Simulation summary

r2SCAN gives KCuCl2 (R-3m) (+2% biaxial strain in the (0001) plane, other dimensions held) a static dielectric constant of 3.4.

PBEsol gives As3 B4 Ga1 P1 Sb1 (P1) (-2.4% uniaxial deformation along [100], cell otherwise fixed) a static dielectric constant of 11.8.

r2SCAN predicts that Ag1 Au1 Cs2 S4 Ti1 (C222) (under 0.5 GPa) has a static dielectric constant of 8.7.

PBEsol gives Ba1 Mg1 Se1 Te1 (Pm) a static dielectric constant of 20.9.

r2SCAN gives ZnGa2S2Te2 (C2) a static dielectric constant of 10.5.

r2SCAN+D4 gives As1 Mg2 P3 Si2 (C2) a static dielectric constant of 10.2.

PBEsol predicts that KAlC2O6 (R-3) has a static dielectric constant of 6.1.

r2SCAN gives Cl8 Mg1 Zn3 (C2) a static dielectric constant of 4.7.

r2SCAN predicts that Br5 Cd1 Cl1 Rb1 Y1 (P1) has a static dielectric constant of 6.7.

PBEsol gives O3 Sn1 Sr1 (Imma) (under +6.75% shear between [001] and [100]) a static dielectric constant of 18.8. When unstrained O3 Sn1 Sr1 (perovskite, Pnma) is measured, the static permittivity is 18 (ceramic, 293 K, at 1 MHz).

r2SCAN gives post-perovskite MgGeO3 (Cmcm) (+0.5% (100) biaxial strain) a static dielectric constant of 23.0. In experiments on unstrained MgGeO3 (Pbca), the static permittivity is 6.8 (polycrystal, microwave dielectric measurement).

PBEsol predicts that Al2 Se4 Zn1 (P-42m) has a static dielectric constant of 9.5.

PBEsol gives C1 K2 N2 (C2/m) a static dielectric constant of 6.9.

PBEsol gives Al2 Ca1 O4 (Cmcm) a static dielectric constant of 21.1.

r2SCAN+D4 gives Cl4 Cs1 K2 Tl1 (P2/m) a static dielectric constant of 9.6.

PBEsol predicts that Cd2Zn2S3Se (Cmm2) (remark: doubtful) has a static dielectric constant of 9.9.

r2SCAN gives Al1 As1 Ga1 In2 P3 (Cm) a static dielectric constant of 12.0.

r2SCAN predicts that Rb2HgGeSe4 (I-42m) (-1.5% biaxial strain in the (100) plane) has a static dielectric constant of 9.5.

PBEsol predicts that Br2 Ca4 N1 P1 (P2/m) (remark: doubtful) has a static dielectric constant of 18.3.

r2SCAN gives Ag1 Na1 O2 (C2/c) a static dielectric constant of 7.5.

r2SCAN gives Al1 As1 H1 Na1 (P6_3mc) (uniaxial [11-20] strain of -1%) a static dielectric constant of 9.9.

PBEsol predicts that Ca1 Cs1 H4 Rb1 (I4mm) (under +4.5% shear between [100] and [001]) has a static dielectric constant of 9.5.

r2SCAN gives Al2 Ga1 P3 (R3) a static dielectric constant of 10.1.

r2SCAN gives ZnCN2 (I-42d) a static dielectric constant of 6.7.

PBEsol predicts that LaSbO4 (Cmmm) (remark: doubtful) has a static dielectric constant of 17.0.

PBEsol predicts that Cd3 S4 Zn1 (P-43m) (remark: doubtful) has a static dielectric constant of 9.7.

r2SCAN gives Na2PbSnCl6 (R3) (-3% uniaxial strain along [0001]) a static dielectric constant of 17.6.

r2SCAN gives Ag2ScInS4 (I-4) (+2.4% shear strain between [001] and [100]) a static dielectric constant of 9.1.

r2SCAN gives Bi1 S6 Sb1 Y2 (Pm) (remark: doubtful) a static dielectric constant of 28.4.

r2SCAN predicts that Cs2 P2 Si1 (Ibam) (in the Cs2GeP2 lattice) has a static dielectric constant of 9.9.

r2SCAN predicts that Mg3Be2CdTe6 (Cm) has a static dielectric constant of 8.4.

r2SCAN+D3(BJ) gives F6 Pd1 Rb2 (P-3m1) (under 5 GPa) a static dielectric constant of 4.6.